Simulation summary

| compound | space group | case | method | remark | result | measured |
|---|---|---|---|---|---|---|
| RuVSi₄ | P4/mmm, No. 123 | - | SevenNet-0 (machine-learned potential) | - | minimum optical phonon frequency ω_min at the Γ point (imaginary modes negative) 147.5 1/cm | - |
| Al₄P₂AsSb | Pmm2, No. 25 | +1% uniaxial strain along [010] | DFT-PBEsol | - | minimum optical phonon frequency ω_min at the Γ point (imaginary modes negative) 68.34 1/cm | - |
| Cu2SSe | P3m1 | - | r²SCAN+D4 | - | electronic density of states near the Fermi level (within about 0.4 eV) 0.344 states/eV per atom | - |
| YSc2InN4 | P4mm | - | DFT-PBE | without LO-TO splitting | highest Γ-point phonon frequency 590 1/cm | - |
| TaMo₃ | P4/mmm, No. 123 | - | DFT-r2SCAN | - | computed band gap 0.00 eV | - |
| Sn₃Ge₃Si₆N₁₆ | P1, No. 1 | -1.5% biaxial strain in the (010) plane | DFT-r2SCAN | doubtful | direction-averaged hole mass mh (harmonic mean) 1.586 m₀ | - |
| Ba₃SnTi₂O₉ | P4/mmm, No. 123 | - | MACE-MPA-0 (machine-learned potential) | - | minimum optical phonon frequency ω_min at the Γ point (imaginary modes negative) -259.4 1/cm | - |
| GeS2 | Ibam | -2.4% biaxial strain in the (001) plane | r²SCAN+D3(BJ) | - | CBM effective mass 0.58 m₀ | - |
| Si₂GeSn | P4̄m2, No. 115 | +1.2% biaxial strain in the (001) plane | DFT-HSE06 | - | computed lowest direct bandgap 0.740 eV | - |
| Ti2CoNiGe2 | Pmn21 | -1.2% biaxial strain in the (001) plane | PET-OMat-S (machine-learned potential) | - | strain-induced change in total energy 2.759 meV atom⁻¹; half-trace of the in-plane stress tensor (compression negative) -2.711 GPa | - |
| KNiV₃O₉ | R3, No. 146 | - | PBE+U | - | formation enthalpy -2.22 eV/atom | - |
| HfGeO₄ | Pnc2, No. 30 | - | DFT-PBE | - | static dielectric constant ε0 23.2 | - |
| MgZn4O5 | I-4m2 | - | rigid-ion Morse (force field) | - | G_Hill 36.24 GPa; E_Hill 100.4 GPa; single-crystal elastic constant C11 216.3 GPa; single-crystal elastic constant C12 83.09 GPa; single-crystal elastic constant C13 135.4 GPa; single-crystal elastic constant C33 163.9 GPa | - |
| WMo3Se4Te4 | Imm2 | +2.25% biaxial strain in the (010) plane, other dimensions held | DFT-PBE | - | direction-averaged hole mass mh (harmonic mean) 1.096 m₀ | - |
| SnZrGe₂Se₈ | Pmm2, No. 25 | - | PBE+D3(BJ) | - | electronic density of states near the Fermi level (within about 0.4 eV) 0.458 states/eV per atom | - |
| TiCoNi₂Al₂ | P3m1, No. 156 | +2% biaxial strain in the (0001) plane | DFT-PBEsol | - | electronic density of states near the Fermi level (within about 0.2 eV) 0.813 states/eV per atom; strain-induced change in total energy 11.54 meV atom⁻¹; half-trace of the in-plane stress tensor (compression negative) 7.346 GPa | - |
| CdCl2-type NiCl₂ | R3̄m, No. 166 | - | DFT-r2SCAN | - | total magnetic moment per atom 0.67 μ_B/atom | - |
| InGaAl₂Se₆ | R3, No. 146 | +1.12% shear strain between [0001] and [1-100] | HSE06@PBE | - | computed lowest direct bandgap 1.117 eV | - |
| WMoN₂ | P3m1, No. 156 | -4.5% biaxial strain in the (0001) plane | DFT-PBEsol | - | lattice constant a 2.775 angstrom; c 6.520 angstrom; density ρ 11.76 g/cc; average nearest-neighbor distance ⟨dNN⟩ 1.999 angstrom; shortest center-to-vertex distance in the N coordination polyhedron 1.996 angstrom; longest N bond length in the first coordination shell 2.046 angstrom | - |
| SrZrO₃ | Amm2, No. 38 | at 1.5 GPa | DFT-PBE | - | mean atomic volume 14.5 Å^3/atom | SrZrO3 (Pnma) at ambient pressure: volume 13.79 Å³/atom (diffraction) |
| MoVSe₄ | - | 2D form, on the lattice of MoVS4 | DFT-PBEsol | - | electronic density of states near the Fermi level (within about 0.2 eV) 0.619 states/eV per atom | - |
| AuCuFe₂Bi₂ | P4̄m2, No. 115 | - | DFT-PBE | - | total magnetic moment per atom 0.81 μ_B/atom | - |
| TaNbMoP₃ | P3m1, No. 156 | - | PET-OMat-S (machine-learned potential) | - | G_Hill 124.3 GPa; E_Hill 307.6 GPa; single-crystal elastic constant C11 284.5 GPa; single-crystal elastic constant C12 111.2 GPa; single-crystal elastic constant C13 141.1 GPa; single-crystal elastic constant C33 450.8 GPa | - |
| Na₂YMnF₇ | Imma, No. 74 | - | PBE+U | - | mean atomic volume 15.6 Å^3/atom | - |
| PbGeI₄ | C2/m, No. 12 | - | PET-OMat-S (machine-learned potential) | - | minimum optical phonon frequency ω_min at the Γ point (imaginary modes negative) -85.06 1/cm | - |
| Pt₂SSe₃ | Cm, No. 8 | - | PBE+D3(BJ) | - | electronic density of states near the Fermi level (within about 0.2 eV) 0.200 states/eV per atom | - |
| HgCuTa2O6 | R32 | - | MACE-MPA-0 (machine-learned potential) | - | mean atomic volume 12.3 Å^3/atom | - |
| In3GaSe3S | - | sheet | DFT (LDA) | - | CBM effective mass 0.18 m₀ | - |
| Hg4Zn2Se3Te3 | Pm | +1% biaxial strain in the (100) plane | Stillinger-Weber (force field) | - | strain-induced change in total energy 1.354 meV atom⁻¹; half-trace of the in-plane stress tensor (compression negative) 0.763 GPa | - |
| cubic KBH₄ | F4̄3m, No. 216 | +1% uniaxial strain along [110] | SevenNet-l3i5 (machine-learned potential) | - | mean atomic volume 12.6 Å^3/atom | unstrained KBH4 (P42/nmc): volume 12.01 Å³/atom (diffraction) |
| PbSnF2Br2 | P4mm | - | DFT (LDA) | - | minimum optical phonon frequency ω_min at the Γ point (imaginary modes negative) -38.84 1/cm | - |
| VWS2Se2 | P-6m2 | at 2 GPa | r²SCAN+rVV10 | - | total magnetic moment per atom 0.16 μ_B/atom | - |